Computed values

| crystal | symmetry | system | functional | remark | calculated VBM–CBM gap [eV] | experiment |
|---|---|---|---|---|---|---|
| ordered Mg0.25Zn0.75O | P3m1, No. 156 | -1.5% biaxial strain in the (0001) plane | PBE | doubtful | 1.1 | Mg0.25Zn0.75O (alloy, P63mc): band gap 3.83 eV (film, optical absorption) |
| LiZnAuSn | F-43m | - | r²SCAN | - | 0.0 | - |
| AlGaIn2O6 | Cm, No. 8 | +6.75% shear strain between [001] and [010] | HSE06@PBE | - | 3.4 | - |
| Ca2In2AsSb | P4mm, No. 99 | - | HSE06 | doubtful: the step to a band edge, which was taken from another method's bands, may not hold here | 0.3 | - |
| alpha-dicobalt silicide | - | no spin | r²SCAN | - | 0.0 | Co2Si (Pnma): band gap 0 eV (metallic, no gap) |
| ordered Sn0.5Ge0.5O2 | Pmn2_1, No. 31 | -2.4% biaxial strain in the (001) plane, other dimensions held | HSE06@PBE | - | 3.0 | - |
| CdPb2 | I4/mmm, No. 139 | on the lattice of Pb2In | PBEsol | - | 0.0 | - |
| MnFe3Ni3Co | Pmm2 | at 3 GPa | WC | - | 0.0 | - |
| MoTa | Cmmm, No. 65 | on the lattice of WMo | PBE | - | 0.0 | - |
| Cu2AgAu | P4/mmm, No. 123 | - | PBE | doubtful: it relaxed to a cell whose proportions differ from the given one's by over 8% | 0.0 | - |
| SnTaSe4 | - | nanosheet, -3% uniaxial strain along a shortest lattice vector | PBE | - | 0.0 | - |
| Zn2NaKF6 | Fm-3m, No. 225 | at 9 GPa | PBE+D3(BJ) | - | 3.7 | - |
| CdZnTe2 | P3m1 | - | PBE0 | - | 2.3 | - |
| AlGaLa2O6 | R-3, No. 148 | - | HSE06 | - | 5.9 | - |
| ordered In0.4Al0.6As | I-4m2, No. 119 | +0.75% shear strain between [100] and [001] | PBEsol | - | 0.8 | - |
| Co3Mo | Pm-3m, No. 221 | on the lattice of NbCo3 | LDA | - | 0.0 | - |
| Ba2AlNbO6 | P4/mmm | - | GW (G₀W₀@PBE) | - | 1.9 | - |
| ordered Hf0.5Zr0.5O2 | Pc, No. 7 | -3% biaxial strain in the (001) plane | HSE06@PBE | - | 6.0 | - |
| SnPbO2 | - | nanosheet, +1.5% uniaxial strain along a shortest lattice vector | HSE06 | - | 3.3 | - |
| PbCsI2Br perovskite | P4/mmm, No. 123 | - | GW (G₀W₀@PBE) | - | 2.0 | - |
| AlB2As3 | P3m1, No. 156 | - | HSE06 | - | 1.0 | - |
| Ta2BaLi2O7 | I4/mmm, No. 139 | - | PBE0@PBE | - | 4.7 | - |
| GeSiO4 | Cmmm | -2.4% uniaxial strain along [001] | GW (G₀W₀@PBE) | - | 5.9 | - |
| chromium tribromide | - | nanosheet | WC | - | 1.6 | - |
| GaIn2PAs2 | I-4m2, No. 119 | - | HSE06+D3(BJ) | - | 0.7 | - |
| ditungsten boride | I4/mcm, No. 140 | -3% biaxial strain in the (001) plane | SCAN | - | 0.0 | unstrained W2B (I4/mcm): band gap 0 eV (a metal, no gap) |
| ordered MoS1.5Te0.5 | P-3m1, No. 164 | P3m1 order with 5% unlike pairs | HSE06@PBE | - | 0.6 | - |
| polar orthorhombic hafnium oxide | Pca2_1, No. 29 | - | PBE0@PBE | - | 7.0 | HfO2 (monoclinic, P21/c): band gap 5.8 eV |
| ordered Ti0.75Hf0.25 | P6_3/mmc, No. 194 | on the lattice of Ti3Al | r²SCAN | - | 0.0 | - |
| TiZrBa2O6 | Amm2, No. 38 | +2% biaxial strain in the (001) plane | PBE | - | 2.7 | unstrained TiZrBa2O6 (alloy, Pm-3m): band gap 3.3 eV (diffuse reflectance) |
| alpha-aluminum phosphate | - | - | PBE+D3(BJ) | - | 5.8 | AlPO4 (phase not stated): optical gap 8.1 eV |
| InGaO3 | R-3 | - | PBEsol+D3 | - | 1.4 | InGaO3 (β-Ga2O3 type, C2/m): band gap 3.3 eV (approximate) |